Compound  Space group  System  Method  Result  measured
trigonal Cs2PtC2  P-3m1, No. 164  +4.5% uniaxial strain parallel to [0001]  PBE  volume 31.0 A^3/atom  unstrained Cs2PtC2 (P-3m1): volume 28.71 Å³/atom (diffraction)
tetragonal Mg2SnSiN4  I-4, No. 82  biaxially strained by -1% in the (001) plane  vdW-DF-cx  m_e* 0.26 m_e  -